First-principles data

Task: estimate the DFT-PBE result for FeScSbO6 in P312, trigonal.
Answer: largest atomic moment 1.54 μB, magnetisation 0.23 T, size of the spin polarisation at Fermi level 100 % and lead of parallel spins over the best other order 2.2 meV per magnetic atom

Task: estimate the r2SCAN+rVV10 result for YCuZnP2 in P3m1, trigonal.
Answer: volume 18 Å³ per atom

Task: estimate the DFT-r2SCAN result for Rb3AgC4 in R-3m, rhombohedral.
Answer: net moment 0.0 μB per atom

Q: What does r2SCAN+rVV10 give for CoTeCl in P6_3/mmc, hexagonal?
A: The net moment is 0.0 μB per atom.

Q: What does r2SCAN+U+rVV10 give for FeNbI6 in P1, triclinic (remark: the magnetic order is undecided)?
A: The net moment is 0.4 μB per atom.

Q: What does DFT-PBEsol give for Ba3As2 in I-42d, tetragonal?
A: The net moment is 0.0 μB per atom.

Q: What does DFT-r2SCAN give for BaPt3Se4 in Pm-3n, cubic (spin-paired calculation)?
A: The energy of formation is -0.7 eV per atom.

Task: estimate the DFT-r2SCAN result for CuFeO(AsO4) in C2/c, monoclinic.
Answer: theoretical least direct gap 1.40 eV

Task: estimate the r2SCAN+rVV10 result for BeGaReO6 in P2_1, monoclinic.
Answer: volume 13 Å³ per atom

Q: What does r2SCAN+rVV10 give for Hg3IBr5 in Cmc2_1, orthorhombic?
A: The density is 6.33 g/cm³, the energy above competing phases is 2 meV/atom and the cohesive energy is 1.74 eV/atom.

Task: estimate the r2SCAN+rVV10 result for Cu2PtCl6 in R-3, rhombohedral.
Answer: density 4.72 g/cm³ and cohesive energy 3.19 eV/atom

Q: What does DFT-HSE06 give for 3C-SiC in F-43m?
A: The theoretical least direct gap is 5.72 eV.
Experiment gives it a smallest direct gap of 6.0 eV (3C, 298 K).

Task: estimate the r2SCAN+D4 result for As2O3 in P41212.
Answer: volume 16 Å³ per atom
Experiment gives As2O3 (P21/c) a volume of 16.56 Å³/atom (diffraction).

Q: What does DFT-r2SCAN give for Ba2PbBiO6 in Fm-3m, cubic?
A: The theoretical band gap is 0.0 eV.

Task: estimate the DFT-HSE06 result for MgAl2O(BO3)2 in R-3, rhombohedral.
Answer: net moment 0.0 μB per atom

Q: What does DFT-r2SCAN give for Ca3La4Rh3 in I-43d, cubic?
A: The energy of formation is -0.5 eV per atom.

Task: estimate the DFT (LDA) result for Zr2NiAl3 in P6_3/mmc, hexagonal (compare: mixture).
Answer: theoretical band gap in LDA 0.00 eV

Task: estimate the r2SCAN+rVV10 result for C15 GdMg2.
Answer: volume 26 Å³ per atom
Measurements on it find a volume of 26.04 Å³/atom (diffraction).

Q: What does G0W0 with spin-orbit coupling give for PdBrCl in P-1, triclinic?
A: The theoretical band gap is 2.1 eV.

Q: What does DFT-PBE give for TlNiF3 in P63/mmc?
A: The net moment is 0.0 μB per atom.
As measured, TlNiF3 (6H, P63/mmc) has a saturation moment per atom of 0.084 μB (77 K).

Q: What does GW (G₀W₀@r2SCAN) give for BaTiO3 in C222_1, orthorhombic (start: r²SCAN)?
A: The theoretical band gap is 3.9 eV.
In experiments on BaTiO3 (P4mm), the band gap is 3.1 eV (undoped, approximate).

Task: estimate the DFT-r2SCAN result for MnFeCu2P2 in P4_222, tetragonal.
Answer: density 5.99 g/cm³, cohesive energy 3.99 eV/atom and states at Fermi level 0.17 per eV per atom

Q: What does DFT-r2SCAN give for Ir2FeAl in P4/mmm, tetragonal?
A: The largest atomic moment is 3.42 μB, the magnetisation is 0.96 T, the size of the spin polarisation at Fermi level is 49 % and the lead of parallel spins over the best other order is 8 meV per magnetic atom.

Q: What does DFT-r2SCAN give for Ca13Ni2Zn4 in Immm, orthorhombic?
A: The net moment is 0.0 μB per atom.

Task: estimate the r2SCAN+rVV10 result for K2PtIr2Te6 in R-3, rhombohedral (spin-paired calculation).
Answer: volume 30 Å³ per atom

Task: estimate the DFT-HSE06 result for LiHS in P4122.
Answer: theoretical band gap 4.6 eV

Q: What does r2SCAN+U+rVV10 give for NaMnO2 in P2_1/m, monoclinic?
A: The volume is 11 Å³ per atom.
As measured, NaMnO2 (C2/m) has a volume of 10.70 Å³/atom (diffraction).

Q: What does r2SCAN+U+rVV10 give for Cs2FeCrBr6 in Cc?
A: The density is 4.57 g/cm³.

Task: estimate the DFT-PBE result for Ru3SnB in Pm-3m, cubic.
Answer: volume 14 Å³ per atom

Task: estimate the DFT-HSE06 result for Mg2ThTe4 in I422, tetragonal.
Answer: theoretical least direct gap 1.25 eV

Task: estimate the DFT-HSE06 result for ZnMn2F6 in C2/m.
Answer: energy of formation -2.8 eV per atom

Task: estimate the DFT-r2SCAN result for ThMgCo4 in F-43m, cubic.
Answer: density 9.14 g/cm³, cohesive energy 4.43 eV/atom and states at Fermi level 1.425 per eV per atom